B1 ClLi, (0 0 1) face, 12.9 Å thick by DFT-HSE06 => valence band maximum below the vacuum level 8.1 eV
Pb3C2Ge (space group P3m1), B substituting for C (site 2 of 2), 25% B by r2SCAN+rVV10 => D(E) averaged from about 0.4 eV below to about 0.4 eV above E$_{F}$ 0.217 states/eV per atom
MgS2 (space group R-3m), (11-20) surface, 5.9 Å film by DFT-HSE06 => calculated minimum vertical band gap 2.456 eV
AlCu, slab model of the (110) surface, thickness ≈ 8 Å, Ir substituted for the outermost Al by DFT-PBEsol => D(E) averaged from about 0.2 eV below to about 0.2 eV above E$_{F}$ 0.499 states/eV per atom
BaPbS$_{2}$ (space group R$\bar{3}$m), Sb substitutional on S, 1 in every 14 substituted by r2SCANh => calculated max. energy gap near E$_{F}$ 1.400 eV, calculated HOMO-LUMO energy gap ΔE$_{HL}$ 0.690 eV, cell spin magnetic moment 1 Bohr magnetons, maximum spin magnetic moment on a single atom 0.243 Bohr magnetons
O$_{2}$V(B) (space group C2/m), (1 0 0) face, 5.7 Å thick by DFT-PBEsol => total magnetic moment per atom 0.3 μB/atom
hexagonal La$_{2}$O$_{3}$ (space group P$\bar{3}$m1), (0001) face, 18.1 Å thick by DFT-PBEsol => surface energy 0.8 J/m^2
SSnTe (space group P3m1), freestanding sheet, thickness of 2 layers by r2SCAN+rVV10 => D(E) averaged from about 0.2 eV below to about 0.2 eV above E$_{F}$ 0.256 states/eV per atom
Al$_{2}$As$_{3}$Ga (space group Cc), neutral Al-on-Ga antisite, 36-atom cell, μ$_{i}$ = μ$_{i}$(pure element) by SevenNet-0 (machine-learned potential) => formation energy -0.3 eV
AlAs$_{3}$Ga$_{2}$In$_{2}$P$_{2}$ (space group Cm) by DFT-r2SCAN => mean nearest-neighbour (NN) distance of indium for a coordination number of 4 2.589 angstrom, mean nearest-neighbour (NN) distance of gallium for a coordination number of 4 2.435 angstrom
ordered CdSe$_{0.5}$Te$_{0.5}$ (space group R3m) by DFT-PBEsol => E$_{f}$ -0.5 eV per atom
NbRu$_{2}$Ti (space group P4/mmm), (1 1 0) face, 4.3 Å thick by DFT-PBE (remark: doubtful: it includes the strain energy of another functional's geometry) => surface energy 2.2 J/m^2
rutile GeO$_{2}$ (space group P4$_{2}$/mnm), (0 0 1) face, 5.8 Å thick by PBE+rVV10L (remark: doubtful: it includes the strain energy of another functional's geometry) => surface energy 1.2 J/m^2
Ge$_{3}$NiPt$_{5}$Si (space group Amm2), Sn substitutional on Ge (7-fold site), 1 in every 9 substituted by DFT (LDA) => D(E) averaged from about 0.4 eV below to about 0.4 eV above E$_{F}$ 0.390 states/eV per atom
S$_{2}$Se$_{2}$TeZn$_{5}$ (space group I$\bar{4}$m2) by DFT-PBE => volume per atom 23 A^3/atom
Mo$_{2}$S$_{7}$SeW$_{2}$ (space group Cm), Cl substitutional on S (site 4 of 7), 1 in every 14 substituted by PBE+D3(BJ) => substitution energy 1.5 eV
AuNaSe (space group P6$_{3}$/mmc), (11$\bar{2}$0) face, 6.6 Å thick by r2SCAN+D3(BJ) => conduction band minimum below the vacuum level 3.8 eV
ordered Ta$_{0.5}$Nb$_{0.5}$ (space group P4/nmm), Hf substitutional on Ta (next to 4 Nb and 4 Ta), 12.5% Hf substitution by DFT-PBE => a-axis length 3.324 angstrom, unit-cell parameter c 13.32 angstrom, avg. dopant–NN distance (8 neighbors) 2.925 angstrom, volume change per atom 1.134 %
Ag$_{6}$KSe$_{4}$Tl (space group Cm) by LAK => volume per atom 26 A^3/atom
CoNiPd (space group P3m1) by PET-OMat-S (machine-learned potential) (remark: without LO-TO splitting) => maximum zone-center phonon frequency (no LO-TO splitting) 271 cm⁻¹
rock salt MgSe, (0 0 1) face, 13.6 Å thick by DFT-PBE => calculated band gap 1.8 eV [observed: bulk MgSe (zinc blende, F-43m): band gap 4.05 eV (300 K)]
CdMnO$_{6}$Ti$_{2}$ (space group Pc), neutral Ti vacancy defect (site 2 of 2), periodic cell with 40 atoms by DFT-PBEsol (remark: not the ground state) => mean outward NN displacement Δr around the defect 0.221 angstrom, maximum host-atom displacement 0.644 angstrom
Sc3In2N5 (space group C2/m), neutral N vacancy (next to 3 In and 3 Sc), 30-atom cell by DFT-PBEsol => mean outward NN displacement Δr around the defect 0.039 angstrom, maximum host-atom displacement 0.139 angstrom
Ag$_{3}$In$_{4}$ (space group Amm2), Cd substitutional on In (11-fold site), 12.5% Cd substitution by DFT-PBEsol => a-axis length 3.475 angstrom, cell length b 4.533 angstrom, unit-cell parameter c 18.57 angstrom, avg. dopant–NN distance (11 neighbors) 3.043 angstrom, volume change per atom -0.730 %
C$_{2}$TaV (space group P4/mmm) by DFT-r2SCAN => D(E) averaged from about 0.4 eV below to about 0.4 eV above E$_{F}$ 0.488 states/eV per atom
B2 RuAl (space group Pm-3m), (110) surface, 8.5 Å film by DFT (LDA) => calculated band gap 0.0 eV [observed: bulk RuAl (Pm-3m): band gap 0 eV (metallic, no gap)]
CrSe$_{2}$Ti (space group P$\bar{3}$m1), (11$\bar{2}$0) face, 5.4 Å thick by DFT (LDA) => total magnetic moment per atom 1.0 μB/atom
Al2NP (space group P3m1) by DFT-PBEsol => a-axis length 3.466 angstrom, unit-cell parameter c 5.772 angstrom
rhombohedral ZnIn2S4 (space group R3m) by PBEsol+D3 => calculated max. energy gap near E$_{F}$ 0.257 eV, calculated HOMO-LUMO energy gap ΔE$_{HL}$ 0.257 eV [observed: band gap 2.86 eV (single crystal, optical absorption at room temperature)]
AlGa2N3 (space group P-3m1), (10-10) surface, 7.7 Å film by PET-OMAD-S (machine-learned potential) => surface energy 3.1 J/m^2
Co$_{2}$FeMn (space group Immm), (0 1 0) face, 6.1 Å thick by DFT-PBEsol => D(E) averaged from about 0.2 eV below to about 0.2 eV above E$_{F}$ 1.043 states/eV per atom, degree of spin polarisation around E$_{F}$ -51.06 %, maximum spin magnetic moment on a single atom 3.502 Bohr magnetons
BN (space group P$\bar{6}$m2), Ge substitutional on B (site 1 of 2), 1 in every 18 substituted by rev-vdW-DF2 => cell spin magnetic moment 1 Bohr magnetons, maximum spin magnetic moment on a single atom 0.323 Bohr magnetons